Calculated properties

1. Ni6BBi2 in Fm-3m, #225: DFT (r2SCAN) V/N 13 Å³ per atom
2. Ru6PtNi2 in P-3m1, #164: PET-OMat-S (machine-learned potential) V/N 14 Å³ per atom
3. TiTaO4 in Pnc2, #30: SevenNet-0 (machine-learned potential) V/N 11 Å³ per atom
4. Zr2AuNiCu2In2 in P-4m2, #115: DFT (r2SCAN) V/N 17 Å³ per atom
5. BaLi4Y4 in I4/mmm, #139: DFT-PBEsol V/N 29 Å³ per atom
6. KNaTa2O6 in Amm2, #38, +3% biaxial strain in the (001) plane: MACE-MPA-0 (machine-learned potential) V/N 13 Å³ per atom
7. C5H5BrNO4Re in P-1, #2, at 2 GPa: vdW-DF3-opt1 V/N 11 Å³ per atom; vs observed: C5H5BrNO4Re (P-1) at ambient pressure: volume 12.58 Å³/atom (293 K, diffraction)
8. Hf2RuIr in Fm-3m: hybrid DFT (HSE06) V/N 17 Å³ per atom
9. CH3N3O2Se in P-1: r2SCAN+D3(BJ) V/N 12 Å³ per atom
10. Ga4N2PAs in P3m1, P3m1 order with 20% unlike pairs: DFT-PBEsol V/N 16 Å³ per atom
11. AuCuGaAl in F-43m, #216: N12 V/N 15 Å³ per atom
12. C4H6N2S2Sn in Pmmn, #59, at 3 GPa: HSE06+D3 V/N 12 Å³ per atom; vs observed: C4H6N2S2Sn (Pmmn) at ambient pressure: volume 13.92 Å³/atom (174 K, diffraction)
13. xenon difluoride in I4/mmm, #139, -1.5% uniaxial strain along [001]: r2SCAN+D3(BJ) V/N 21 Å³ per atom
14. VCo3Se6 in R-3: DFT (r2SCAN) V/N 18 Å³ per atom
15. Sn3Ge2SiN8 in R3m, #160: hybrid DFT (HSE06) V/N 11 Å³ per atom
16. W3Se4 in P63/m, #176: GFN1-xTB (tight binding) (remark: doubtful: it relaxed to a cell whose proportions differ from the given one's by over 8%) V/N 21 Å³ per atom
17. Ni9ZnSb2 in P4/mmm, #123: hybrid DFT (HSE06) (remark: doubtful) V/N 12 Å³ per atom
18. Sc2Se2Te in Immm, -0.5% biaxial strain in the (001) plane: hybrid DFT (HSE06) V/N 27 Å³ per atom
19. ZrCoNiZn in F222, #22, +1.5% biaxial strain in the (110) plane: DFT (r2SCAN) V/N 14 Å³ per atom
20. NiRuF6 in P312, -1% uniaxial strain along [1-100]: MACE-MPA-0 (machine-learned potential) V/N 12 Å³ per atom
21. K2NiF4-type Ca2SiO4 in I4/mmm: DFT (r2SCAN) V/N 11 Å³ per atom; vs observed: Ca2SiO4 (P21/c): volume 12.32 Å³/atom (diffraction)
22. CoNiAl2 in P4/mmm, #123: GAM V/N 12 Å³ per atom
23. Pb4CdS3Se2 in I4/mmm, #139: MACE-MPA-0 (machine-learned potential) V/N 28 Å³ per atom
24. C5Cl3BrOS in P21/c, #14: HSE06+D3 V/N 21 Å³ per atom